Within GGA-PBEsol, HfZr2TiO8 in C222 (biaxial ε_∥ = +3%, (010) plane) is found to have a strain energy of 19.41 meV atom⁻¹ and a half-trace of the in-plane stress tensor (compression negative) of 7.955 GPa. Within AM05, Pb4CdTe5 in I4/mmm is found to have a volume per atom of 32.5 A^3/atom. RbAuF6 in R-3 (biaxial ε_∥ = -0.5%, (0001) plane) was studied in HSE, where its computed direct gap E_g,dir equals 4.560 eV. Within SevenNet-l3i5+D3(BJ) (machine-learned potential), gamma-gallium selenide in R3m ([11-20] axis strained uniaxially by +1%) is found to have a strain energy of 0.509 meV atom⁻¹ and a longitudinal stress in uniaxial tension (+) or compression (−) of 0.660 GPa. Within GGA-PBEsol, BaSrZr2O6 in Amm2 (biaxial ε_∥ = -2%, (100) plane) is found to have a first-shell Ba bond distance (max.) of 2.967 Å and a strain perpendicular to the (100) plane of 1.019 %. ZnInGaSe3Te in P1 (ordered P1 structure with 67% unlike-atom pairs) was studied in vdW-DF-cx, where its harmonic average of the effective mass of holes over crystal directions equals 0.325 m₀. Within GGA-PBEsol, Tl3AsSe3 in R3m (+2.25% uniaxial strain along [1-100]) is found to have a lowest Γ-point phonon frequency excluding acoustic modes (imaginary reported as negative) of 20.25 1/cm. Measurements on NbO (Pm-3m) find a volume of 12.44 Å³/atom (diffraction). Within BEEF-vdW, niobium monoxide in I-4m2 is found to have a volume per atom of 12.9 A^3/atom.